Calculated properties

| compound | space group | system | functional | remark | V/N [Å^3/atom] | measured |
|---|---|---|---|---|---|---|
| monoclinic La3SbBiAs | #15 | - | WC | - | 32.6 | - |
| trigonal Zn2SrN2 | #164 | - | SevenNet-0 (machine-learned potential) | - | 13.8 | - |
| M-type TaLuO4 | #15 | (001) biaxial strain, ε = -0.8% | r²SCAN+SOC | - | 11.7 | unstrained TaLuO4 (P2/c): volume = 11.92 Å³/atom (diffraction) |
| orthorhombic B2NP | #31 | uniaxial [010] strain of -1.5% | PET-OMat-S (machine-learned potential) | - | 8.6 | - |
| tetragonal Ru3Nb2Ti | #123 | - | r²SCAN+rVV10 | - | 15.2 | - |
| orthorhombic SBr | #41 | at 6 GPa | HSE06+D3 | - | 22.5 | SBr (Aea2) at ambient pressure: volume = 30.02 Å³/atom (diffraction) |
| tetragonal MoAs | #129 | - | DFT (LDA) | - | 15.0 | - |
| tetragonal SrBaLi2Sb2 | #115 | - | SevenNet-l3i5 (machine-learned potential) | - | 35.4 | - |
| hexagonal PtCo3Mo2 | #187 | - | MACE-MPA-0 (machine-learned potential) | - | 13.2 | - |
| orthorhombic GeSi9C2 | #25 | uniaxial [100] strain of +1.6% | PET-MAD-S 1.6 (machine-learned potential) | - | 16.6 | - |
| rhombohedral CdSrS2O8 | #148 | - | r²SCAN-L | - | 12.6 | - |
| cubic TaRbF3 | #221 | - | MS-PBEl | doubtful: the cells may be in different spin or electronic states, so their differences needn't come from the stated change | 16.6 | - |
| Ag10PtAu | Fmmm | - | PET-OMat-S (machine-learned potential) | - | 17.5 | - |
| orthorhombic NbTaHfC3 | #44 | uniaxial [100] strain of -1% | DFT-r2SCAN | - | 11.5 | - |
| tetragonal GaAl4 | #87 | - | DFT (LDA) | - | 16.0 | - |
| Ca2GdO3 | P-3m1 | - | DFT-PBEsol | not the ground state | 13.7 | - |
| trigonal SrBa2As2 | #164 | - | PET-OMat-S+D3(BJ) (machine-learned potential) | - | 35.9 | - |
| rhombohedral GaAlSrB2O7 | #146 | - | MACE-MPA-0 (machine-learned potential) | - | 14.7 | - |
| Mg5Pt3 | Cmmm | - | DFT-HSE06 | doubtful: it relaxed to a cell whose proportions differ from the given one's by over 8% | 16.6 | - |
| InTaO4 | C2/m | +1.5% uniaxial strain along [010] | DFT-r2SCAN | - | 14.3 | unstrained InTaO4 (P2/c): volume = 11.98 Å³/atom (diffraction) |
| trigonal Al2B4As3Sb3 | #156 | - | DFT-HSE06 | - | 18.8 | - |
| orthorhombic Pb4ZnSSe4 | #44 | - | HISS | - | 27.3 | - |
| tetragonal ZnCuY4 | #123 | - | DFT-HSE06 | - | 26.4 | - |
| tetragonal Ni2LaP2 | #139 | - | DFT-PBEsol | - | 14.9 | volume = 15.47 Å³/atom (diffraction) |
| rhombohedral HfCdN2 | #166 | (0001) biaxial strain, ε = +1.6% | DFT-r2SCAN | - | 12.9 | - |
| Ba2Ca2SiGeS8 | Pm | - | DFT-r2SCAN | - | 25.3 | - |
| monoclinic VMoS4 | #10 | - | r²SCAN+D3(BJ) | - | 17.3 | - |
| AgCuCdSiSe4 | I-4 | +3.6% uniaxial strain along [110] | DFT-HSE06 | - | 24.5 | - |
| Hf2SnBi3 | P-4m2 | - | DFT-PBEsol | - | 25.1 | - |
| monoclinic TiSc4O8 | #12 | (010) biaxial strain, ε = +0.75% | DFT-PBEsol | - | 12.2 | - |
| tetragonal Ir2CaSrSi2 | #99 | - | DFT-r2SCAN | - | 22.1 | - |
| cubic ZnCu4Hf | #216 | - | PBEsol+SOC | - | 13.2 | - |